| compound | space group | case | lab value | theory | remark | result |
|---|---|---|---|---|---|---|
| La3Os | Cmcm | - | - | r²SCAN | - | crystallographic density D_x 7.98 g/cm3; cohesive energy per atom 5.11 eV/atom; total density of states (TDOS) at E_F 1.082 per eV per atom |
| Bi2GeTeSe3 | R3m | - | - | derived from perturbation theory for the dielectric response (r2SCAN) | - | maximum refractive index n over all polarization directions 5.00; mean Born effective charge Z* of germanium 5.37 e |
| Ac2ZnO4 | I4/mmm | - | - | r²SCAN | - | electron effective mass 0.50 mₑ |
| CsZnAs | Imma | gap: HSE06, wavelength: 589, thickness: 500 | - | an independent-particle absorption spectrum (r2SCAN, shifted to HSE06's gap) | - | calculated offset of the absorption edge above E_g 0.19 eV; variation of the optical absorption onset with polarisation 0.99 eV; absorption coefficient at 589 nm 1.52 per μm; maximum theoretical power conversion efficiency (PCE) of a solar absorber layer 500 nm thick 23.3 %; index of refraction n for 589 nm light 3.00; refractive-index anisotropy at 589 nm 1.061 |
| Ni2CuBe | Fm-3m | - | - | r²SCAN | - | crystallographic density D_x 7.92 g/cm3; formation energy with respect to competing phases 106 meV atom⁻¹; cohesive energy per atom 4.38 eV/atom; total density of states (TDOS) at E_F 0.23 per eV per atom |
| Cu2WTe4 | I-42m | - | - | r2SCAN+rVV10 | - | calculated Kane energy at the minimum direct band gap 0.50 eV |
| CdI2-type silicon disulfide | - | - | - | r2SCAN+rVV10 | - | conduction-band density of states effective mass 2.36 mₑ; lightest principal electron mass 0.27 mₑ; largest principal value of the conduction-band effective mass tensor 4.34 mₑ; CB to CB+1 separation ΔE at the CBM k-point 3.67 eV; density of states effective mass of holes m_dh 3.98 mₑ; lowest hole effective mass in any crystal direction 0.41 mₑ |
| Sn3SeS2 | Pnma | - | - | r2SCAN, of the electrons alone, at long wavelengths | - | refr. index 3.443; birefringence magnitude 0.202 |
| CoAlO3 | R-3 | - | - | r²SCAN | - | optical dielectric constant 5.54; min. optical phonon freq. (Γ point) 312 cm^-1; top of the phonon spectrum at Γ with the LO–TO correction applied 786 cm^-1; mean wavenumber of the polar vibrational modes 507 cm^-1 |
| KPd2As2 | C2/m | - | - | r²SCAN | - | phonon contribution to the resistivity at T = 300 K along the best-conducting axis 28.39 μΩ-cm; ρ_max/ρ_min over crystal directions 30.24; phonon-limited resistivity at 77 K from the Ziman formula (r2SCAN) 9.10 μΩ-cm; r2SCAN phonon-limited TCR at 300 K 0.35 % per K; Drude relaxation time at 300 K (r2SCAN) 9.4 fs; r2SCAN plasma frequency 3.31 eV |
| NiGeS | Cc | - | - | r2SCAN, of the electrons alone, at long wavelengths | - | refr. index 4.322; birefringence magnitude 0.357 |
| HfNb2C3 | P-3m1 | wavelength: 633, thickness: 10 | - | GGA-PBEsol | - | lowest principal plasma energy 5.19 eV; intermediate-to-maximum principal plasma frequency ratio 1; reflectance (633 nm) 39 %; −ε_1/ε_2 at 633 nm 0.00; perceptual lightness L* 64; red–green coordinate a* 6 |
| LiLuZnN2 | P3m1 | - | - | the Wannier-Mott model (on r2SCAN's masses and permittivity) | by the Wannier-Mott model | calculated exciton binding energy E_b accounted for in the optical band gap 0.04 eV |
| TmScO3 | Pnma | - | - | r²SCAN | - | bulk modulus K 183 GPa |
| CaHgPb | P63mc | - | - | r2SCAN, for the best-conducting or the mean polarisation | above a zero of ε1 at 0.40 eV that is too damped to count | energy of the lowest-lying plasmon mode for the most conducting or the mean polarization 10.03 eV |
| Sr2Ge | Fm-3m | - | - | r2SCAN+rVV10, averaged at 300 K | - | direction-averaged hole mass 1.52 mₑ |
| CaTeF6 | P1 | - | - | r²SCAN | - | enthalpy of formation -2.96 eV/atom |
| KNi3In5 | P6/mmm | - | - | r²SCAN | - | wavenumber of the softest optical phonon 62 cm^-1; maximum zone-center phonon frequency without the nonanalytic correction 267 cm^-1; potassium vibration frequency with the remaining atoms frozen 81 cm^-1 |
| Na2Ba2OTe2 | I4/mmm | - | - | r2SCAN+rVV10 | - | enthalpy of formation -1.90 eV/atom |
| Heusler Co2MnSi | Fm-3m | - | volume = 11.09 Å³/atom (diffraction) | r²SCAN | - | V/N 10.9 Å³/atom |
| MgSb2O4 | P42/mbc | - | - | r2SCAN, of the electrons alone, at long wavelengths | - | refr. index 2.051; birefringence magnitude 0.081 |
| K2TaNbO6 | Cm | - | - | HSE | - | calculated smallest valence-to-conduction band separation at the same k-point 3.81 eV |
| Ti2RuC | I4mm | - | - | r²SCAN | - | total magnetic moment per atom 0.00 μB per atom |
| NaCuO | I4/mmm | - | - | r²SCAN | - | optical dielectric constant 4.40 |